Computed values

Compound; Symmetry; Case; Theory; Remark; Result; measured
BaHfAs2O8; P-3m1; on the lattice of BaHfV2O8; DD-r²SCANH; -; computed minimum direct band gap 7.039 eV; -
LaCe2Sn3Bi6; C2/m; +3% uniaxial strain along [010]; MACE-MPA-0 (machine-learned potential); -; "energy relative to the unstrained structure 1.045 meV per atom; stress along the uniaxial loading direction (positive for tension) 0.296 GPa"; -
C₁₄H₁₀B₂Cl₄O₄; P1̄; -; r²SCAN+D3(BJ); -; E_form -0.53 eV atom⁻¹; -
vacancy-ordered double perovskite Cs₂HfBr₆; -; -; HSE06; -; computed bandgap 4.35 eV; -
monoclinic NbTe2; C2/m; +1.5% uniaxial strain along [010]; LDA; -; volume 25.4 Å³ per atom; unstrained NbTe2 (C2/m): volume = 26.20 Å³/atom (diffraction)
ordered In₀.₇₅Ga₀.₂₅Se; P3m1; uniaxial [112̄0] strain of -2.4%, laterally clamped; LDA; -; electron effective mass 0.07 mₑ; -
Rb2SrCdBi2; P-4m2; -; r²SCAN+D4+SOC; -; E_form -0.65 eV atom⁻¹; -
Hf₂V₃Mo₂; R3̄m; -; MACE-MPA-0 (machine-learned potential); -; "isotropic shear modulus μ (Hill approximation) 28.80 GPa; aggregate Young's modulus Y (VRH) 81.15 GPa; elastic stiffness constant C11 200.1 GPa; elastic stiffness constant C12 140.8 GPa; elastic stiffness constant C13 117.5 GPa; elastic stiffness constant C33 191.2 GPa"; -
BaMgPb; P4/nmm; -; HISS; -; "elastic stiffness constant C33 46.98 GPa; elastic stiffness constant C44 19.75 GPa; ν_VRH 0.211; longitudinal sound velocity vl (polycrystalline) 3.183 km/s; isotropic aggregate VS 1.926 km/s; θD from the mean sound velocity 195.6 K"; -
TiMo₂CrN₄; P3m1; -; MACE-MPA-0 (machine-learned potential); -; "elastic stiffness constant C44 152.3 GPa; ν_VRH 0.303; longitudinal sound velocity vl (polycrystalline) 8.649 km/s; isotropic aggregate VS 4.599 km/s; θD from the mean sound velocity 719.9 K"; -
VAgZn₆; P4/mmm; -; PET-MAD-S 1.6 (machine-learned potential); doubtful: it relaxed to a cell whose proportions differ from the given one's by over 8%; incompressibility 101 GPa; -
GeCO₄; I4̄; -; mBJ; -; "strong-absorption onset (α = 10 μm⁻¹) 8.242 eV; R(589 nm) 4.851 %; index of refraction n for 589 nm light 1.565; extinction coefficient k at 589 nm 0.000; index of refraction n for 193 nm light 1.716; extinction coefficient k at 193 nm 0.000"; -
Co4CuAl3; P4mm; -; PBEsol+DMFT; -; "largest screened d-shell local moment in the paramagnetic phase 1.430 μ_B; maximum short-time (τ = 0) d-shell moment 1.805 μ_B; ratio of the quasiparticle effective mass to the band mass 3.346"; -
C₅H₁₁NO₅; Cc; pressure: 6 GPa; HSE06+D3; -; "lattice parameter a 8.938 Å; b lattice parameter 9.864 Å; unit-cell edge length c 7.567 Å; crystallographic density Dx 1.830 g/cc; mean distance to the closest neighbouring atom 1.096 Å; shortest H nearest-neighbour distance 0.982 Å"; -
CsMnBiCl₆; P312; -; TASK; -; maximum spin magnetic moment on a single atom 4.620 μ_B; -
Ir8Pt; I4/mmm; -; GFN1-xTB (tight binding); -; frequency of the lowest Γ-point optical mode (negative values denote imaginary frequencies) 24.81 cm^-1; -